Computed values

r2SCAN gives MgZn5S6 (C222) (-2% uniaxial strain along [001]) a lattice constant a of 5.473 angstrom, a unit-cell edge length b of 16.43 angstrom, a lattice parameter c of 5.320 angstrom, a crystal density of 3.773 g cm⁻³, an average nearest-neighbor distance of 2.341 angstrom and a shortest bond length from Mg to its first coordination sphere of 2.418 angstrom. Measurements on NbO2 (I41/a) find a = 13.7, c = 5.99 Å (powder neutron diffraction) and a density of 5.9 g/cm³ (tetragonal, theoretical density). r2SCAN gives α-NbO2 (I41/a) a lattice constant a of 13.73 angstrom, a lattice parameter c of 5.989 angstrom, a crystal density of 5.880 g cm⁻³ and an average nearest-neighbor distance of 1.954 angstrom. PBEsol gives Pd3Co2In2 (C2/m, monoclinic) (under biaxial strain of -3% in the (100) plane) a lattice constant a of 8.786 angstrom, a unit-cell edge length b of 3.954 angstrom, a lattice parameter c of 5.927 angstrom, a crystal density of 10.85 g cm⁻³, an average nearest-neighbor distance of 2.518 angstrom and a shortest bond length from Pd to its first coordination sphere of 2.569 angstrom. r2SCAN predicts that Ni4Cu5Sn3 (P3m1, trigonal) (under biaxial strain of +0.5% in the (11-20) plane) has a lattice constant a of 4.233 angstrom, a lattice parameter c of 10.38 angstrom, a crystal density of 9.408 g cm⁻³, an average nearest-neighbor distance of 2.561 angstrom, a shortest bond length from Cu to its first coordination sphere of 2.541 angstrom and a maximum distance from Cu to its first-shell neighbors of 2.972 angstrom. r2SCAN predicts that In2GaAlSb4 (Amm2, orthorhombic) (under biaxial strain of +0.5% in the (001) plane) has a lattice constant a of 4.519 angstrom, a unit-cell edge length b of 9.028 angstrom, a lattice parameter c of 12.64 angstrom, a crystal density of 5.237 g cm⁻³, an average nearest-neighbor distance of 2.724 angstrom and a shortest bond length from Sb to its first coordination sphere of 2.689 angstrom. r2SCAN predicts that Ga2Al4N5As (P3m1) has a lattice constant a of 3.221 angstrom, a lattice parameter c of 16.38 angstrom, a crystal density of 4.426 g cm⁻³ and an average nearest-neighbor distance of 1.946 angstrom. r2SCAN predicts that Pb3Cd2Se5 (R-3m, rhombohedral) has a lattice constant a of 4.222 angstrom, a lattice parameter c of 51.94 angstrom, a crystal density of 7.711 g cm⁻³ and an average nearest-neighbor distance of 2.970 angstrom. HSE06 predicts that In3Ga2P4As (I-4m2, tetragonal) (at p = 6 GPa) has a lattice constant a of 3.965 angstrom, a lattice parameter c of 28.34 angstrom, a crystal density of 5.088 g cm⁻³, an average nearest-neighbor distance of 2.407 angstrom, a shortest bond length from As to its first coordination sphere of 2.535 angstrom and a maximum distance from As to its first-shell neighbors of 2.535 angstrom. r2SCAN predicts that Nb6Cr (C2/m, monoclinic) (under biaxial strain of +3% in the (010) plane) has a lattice constant a of 10.54 angstrom, a unit-cell edge length b of 3.126 angstrom, a lattice parameter c of 7.527 angstrom, a crystal density of 8.264 g cm⁻³, an average nearest-neighbor distance of 2.747 angstrom and a shortest bond length from Nb to its first coordination sphere of 2.703 angstrom. As measured, Bi2S3 (Pnma) has a = 11.322 Å (powder X-ray diffraction, on the paper's own axes). As measured, unstrained Bi2S3 (bismuthinite, Pnma) has a density of 6.78 g/cm³. r²SCAN+D3(BJ) gives bismuthinite (Bi2S3) (Pnma) (-1.5% biaxial strain in the (100) plane) a lattice constant a of 11.52 angstrom, a unit-cell edge length b of 3.922 angstrom, a lattice parameter c of 10.90 angstrom, a crystal density of 6.932 g cm⁻³, an average nearest-neighbor distance of 2.661 angstrom and a shortest bond length from S to its first coordination sphere of 2.623 angstrom. Measurements on K2PtF6 (P-3m1) find a = 5.778, c = 4.635 Å (298 K, powder X-ray diffraction). PBEsol gives K2PtF6 (P-3m1, trigonal) a lattice constant a of 5.782 angstrom, a lattice parameter c of 4.602 angstrom, a crystal density of 4.827 g cm⁻³ and an average nearest-neighbor distance of 2.146 angstrom. PBEsol predicts that Sc4Bi3Te (Cmmm, orthorhombic) has a lattice constant a of 8.349 angstrom, a unit-cell edge length b of 11.81 angstrom, a lattice parameter c of 4.175 angstrom, a crystal density of 7.539 g cm⁻³ and an average nearest-neighbor distance of 2.950 angstrom. r²SCAN+D3(BJ) predicts that NbOBrI2 (C2/m, monoclinic) has a lattice constant a of 14.14 angstrom, a unit-cell edge length b of 3.849 angstrom, a lattice parameter c of 12.21 angstrom, a crystal density of 4.999 g cm⁻³, an average nearest-neighbor distance of 2.375 angstrom and a β angle of the conventional unit cell of 117.7 °. PBEsol predicts that Co3NiCu2 (P4mm, tetragonal) (under biaxial strain of +0.5% in the (001) plane) has a lattice constant a of 2.471 angstrom, a lattice parameter c of 10.55 angstrom, a crystal density of 9.345 g cm⁻³, an average nearest-neighbor distance of 2.434 angstrom, a shortest bond length from Cu to its first coordination sphere of 2.471 angstrom and a maximum distance from Cu to its first-shell neighbors of 2.533 angstrom. HSE06 predicts that CsAlS2 (C2/c, monoclinic) (uniaxial [010] strain of -1.5%) has a lattice constant a of 7.688 angstrom, a unit-cell edge length b of 12.26 angstrom, a lattice parameter c of 5.795 angstrom, a crystal density of 2.938 g cm⁻³, an average nearest-neighbor distance of 2.608 angstrom and a shortest bond length from Cs to its first coordination sphere of 3.674 angstrom. Measurements on C6H12 (P21/c) find a = 5.393 Å (single crystal, 110 K, single-crystal X-ray diffraction, on the paper's own axes). HSE06+D3 predicts that C6H12 (P2_1/c, monoclinic) (at p = 2 GPa) has a lattice constant a of 5.039 angstrom, a unit-cell edge length b of 10.59 angstrom, a lattice parameter c of 9.744 angstrom, a crystal density of 1.174 g cm⁻³, an average nearest-neighbor distance of 1.090 angstrom and a shortest bond length from C to its first coordination sphere of 1.087 angstrom. r2SCAN predicts that Zn2Pb2SnSe5 (I4/mmm, tetragonal) (at p = 4 GPa) has a lattice constant a of 4.090 angstrom, a lattice parameter c of 28.10 angstrom, a crystal density of 7.480 g cm⁻³, an average nearest-neighbor distance of 2.639 angstrom and an average distance from the Zn site to its 6 nearest neighbors of 2.778 angstrom. PBEsol gives RbKCo4Te4 (C2/m) (spins ferromagnetic) a lattice constant a of 15.00 angstrom, a unit-cell edge length b of 3.997 angstrom, a lattice parameter c of 7.997 angstrom, a crystal density of 6.254 g cm⁻³, an average nearest-neighbor distance of 2.683 angstrom and a β angle of the conventional unit cell of 105.4 °. PBEsol predicts that Fe13Ni (Amm2, orthorhombic) (under biaxial strain of +0.75% in the (100) plane) (remark: doubtful) has a lattice constant a of 3.867 angstrom, a unit-cell edge length b of 2.439 angstrom, a lattice parameter c of 29.97 angstrom, a crystal density of 9.220 g cm⁻³, an average nearest-neighbor distance of 2.390 angstrom and a shortest bond length from Fe to its first coordination sphere of 2.378 angstrom. r2SCAN predicts that RbAg3I6 (Cmmm, orthorhombic) (at p = 3 GPa) has a lattice constant a of 10.32 angstrom, a unit-cell edge length b of 15.53 angstrom, a lattice parameter c of 4.204 angstrom, a crystal density of 5.768 g cm⁻³, an average nearest-neighbor distance of 2.832 angstrom and a shortest bond length from Ag to its first coordination sphere of 2.732 angstrom. In experiments on C4H10NO5Re (Pca21), a = 12.44, b = 5.748, c = 11.042 Å (100 K, diffraction, on the paper's own axes). r²SCAN+D3(BJ) gives C4H10NO5Re (Pca21) (at 1 GPa) a lattice constant a of 12.15 angstrom, a unit-cell edge length b of 5.535 angstrom, a lattice parameter c of 10.86 angstrom, a crystal density of 3.079 g cm⁻³, an average nearest-neighbor distance of 1.248 angstrom and a shortest bond length from H to its first coordination sphere of 1.029 angstrom. PBEsol predicts that PtAu2Fe4 (Cmmm) has a lattice constant a of 2.909 angstrom, a unit-cell edge length b of 23.46 angstrom, a lattice parameter c of 2.850 angstrom, a crystal density of 13.87 g cm⁻³ and an average nearest-neighbor distance of 2.515 angstrom. r2SCAN predicts that CaIr2In2 (I4/mmm) (+3% uniaxial strain along [001]) has a lattice constant a of 4.358 angstrom, a lattice parameter c of 11.46 angstrom, a crystal density of 9.979 g cm⁻³, an average nearest-neighbor distance of 2.732 angstrom, a shortest bond length from Ir to its first coordination sphere of 2.441 angstrom and a maximum distance from Ir to its first-shell neighbors of 2.730 angstrom. r2SCAN predicts that Pt2Ni3Si4 (P3m1, trigonal) has a lattice constant a of 3.621 angstrom, a lattice parameter c of 11.01 angstrom, a crystal density of 9.014 g cm⁻³ and an average nearest-neighbor distance of 2.321 angstrom.